Task: estimate the r2SCAN result for NbRu4Mo (P-6m2) (on the lattice of NbW4Mo) (remark: doubtful: the average over energy may be far from the value at the Fermi level itself, and can even change the other way).
Answer: N(E) within ~0.2 eV of EF 0.501 states/eV per atom

Q: What does PBEsol+D3 give for rock-salt SrO (Fm-3m) (+2.4% biaxial strain in the (110) plane, other dimensions held)?
A: The strain energy Es is 13.50 meV per atom and the mean biaxial stress (tension positive) is 5.111 GPa.

Task: estimate the PBEsol result for PbTiF₆ (Fm-3m, No. 225) ([001] axis strained by +3%, remaining dimensions unchanged).
Answer: lowest zone-center optical phonon frequency (negative if imaginary) 19.20 cm⁻¹, average ε∞ 2.485, orientationally averaged refractive index in the long-wavelength limit 1.576 and linear birefringence (e-ray index minus o-ray index) -0.005

Task: estimate the PBEsol result for BaZnCu2P2 (P-3m1).
Answer: N(E) within ~0.2 eV of EF 0.113 states/eV per atom

Q: What does PBEsol+D3 give for NaLi₅O₆ (Cm, No. 8)?
A: The E_form is -1.51 eV per atom.

Task: estimate the r2SCAN result for WSnS₂Se₂ (P-3m1, No. 164).
Answer: N(E) within ~0.2 eV of EF 0.232 states/eV per atom

Task: estimate the RPA@r2SCAN result for MgTiO₃ (Cmc2₁, No. 36).
Answer: E_form -3.11 eV per atom
Experimentally, MgTiO3 (R-3) has a formation enthalpy of -1572 kJ/mol (powder, 298 K, quoted from thermochemical tables).

Q: What does LDA give for SnWSe₂Te₂ (P3m1, No. 156)?
A: The N(E) within ~0.2 eV of EF is 0.288 states/eV per atom.

Q: What does r2SCAN+D3(BJ) give for Bi₂P₂Te₄IBr₃ (Cm, No. 8)?
A: The cell volume per atom is 32.7 Å³ per atom.

Task: estimate the mBEEF result for ScAgGa (P-6m2, No. 187).
Answer: cell volume per atom 18.8 Å³ per atom

Q: What does PBEsol give for Mg₅SeTe₄ (I-4m2, No. 119) (-3% equibiaxial strain in (001))?
A: The lowest zone-center optical phonon frequency (negative if imaginary) is 34.21 cm⁻¹, the average ε∞ is 5.520, the orientationally averaged refractive index in the long-wavelength limit is 2.350 and the linear birefringence (e-ray index minus o-ray index) is 0.015.

Q: What does HISS give for ScZrN2 (P4/mmm) (-1% uniaxial strain along [110])?
A: The N(E) within ~0.2 eV of EF is 0.174 states/eV per atom, the ⟨vF⟩ is 10.97 10⁵ m/s, the strain energy Es is 1.706 meV per atom and the uniaxial tensile stress (negative in compression) is -5.109 GPa.

Task: estimate the PBEsol+D3(BJ) result for CdBe₃SeTe₃ (Amm2, No. 38).
Answer: static k value 9.2

Q: What does r2SCAN give for Rb₂In₂PbSn (P4mm, No. 99) (under +1.8% shear between [001] and [110]) (remark: doubtful)?
A: The N(E) within ~0.2 eV of EF is 0.181 states/eV per atom.

Q: What does HSE06 give for Ir₃Pb₂Al (P4/mmm, No. 123)?
A: The cell volume per atom is 16.9 Å³ per atom.

Q: What does PET-OMAD-S (machine-learned potential) give for LuMgNO (P4/mmm) (+3% biaxial strain in the (110) plane, other dimensions held)?
A: The strain energy Es is 23.20 meV per atom and the mean biaxial stress (tension positive) is 10.03 GPa.